r2SCAN predicts that Cu3IrCd8 (space group Pm-3m) (at the lattice parameters of Cu3IrIn8) has a density of states within about 0.4 eV of the Fermi energy of 0.393 states/eV per atom.
PBEsol gives a free-standing 2D crystal of TaMoS2Se2 (uniaxial strain of +1% parallel to the shortest primitive vector) (remark: doubtful) a work function Φ of 5.9 eV.
r2SCAN predicts that Ti3TaAl2C2 (space group P3m1) (under biaxial strain of +1.5% in the (10-10) plane) has a mean atomic volume of 14 A^3/atom.
MACE-MPA-0 (machine-learned potential) gives La6SbPO6 (space group Cm) a mean atomic volume of 21 A^3/atom.
mBEEF gives V3WC4 (space group P4/mmm) a mean atomic volume of 9 A^3/atom.
MACE-MPA-0 (machine-learned potential) gives Nb4TiC3 (space group P63/mmc) an E_form of -0.5 eV/atom.
HSE06 predicts that germanium(IV) selenide (space group P41212) ([100], [001] shear strain component = +1.5%) has a strong optical absorption onset E_onset at 10 μm⁻¹ of 2.727 eV, a reflectance (589 nm) of 24.95 %, a RI at 589 nm of 2.996, an imaginary part of the refractive index at 589 nm of 0.000, a RI at 193 nm of 1.978 and an imaginary part of the refractive index at 193 nm of 1.787. As measured, unstrained GeSe2 (phase not stated) has a refractive index of 3.32 (at 589 nm, greatest principal value).
DD-r2SCANH gives ordered Cd0.2Zn0.8S0.6Se0.4 (space group I-4m2) a calculated smallest direct gap of 2.857 eV.
PBEsol+D3 gives Ga2PAs (space group P3m1) a mean atomic volume of 21 A^3/atom.
r2SCAN predicts that BaAg2GeSe4 (space group I-42m) has an E_form of -0.8 eV/atom.
HSEsol predicts that CuNi5Al2 (space group I4/mmm) has a mean atomic volume of 11 A^3/atom.
SevenNet-l3i5 (machine-learned potential) predicts that Y6Cu2ZnAg3 (space group I4mm) has a bulk modulus B0 of 65 GPa.
r2SCAN gives CoPdNi (space group Imm2) (under biaxial strain of +1.6% in the (001) plane) a mean atomic volume of 12 A^3/atom.
HSE06 gives Sr2CaMgCl8 (space group Cmmm) a mean atomic volume of 29 A^3/atom.
r2SCAN gives MoPt4 (space group I4/m) (under biaxial strain of +2.4% in the (001) plane) (remark: doubtful) a strain energy of 18.37 meV/atom.
r2SCAN+D3(BJ) gives C2H5O3Re (space group P21/c) (under 1.5 GPa pressure) a mean atomic volume of 10 A^3/atom. Experiment gives C2H5O3Re (P21/c) at ambient pressure a volume of 11.16 Å³/atom (150 K, diffraction).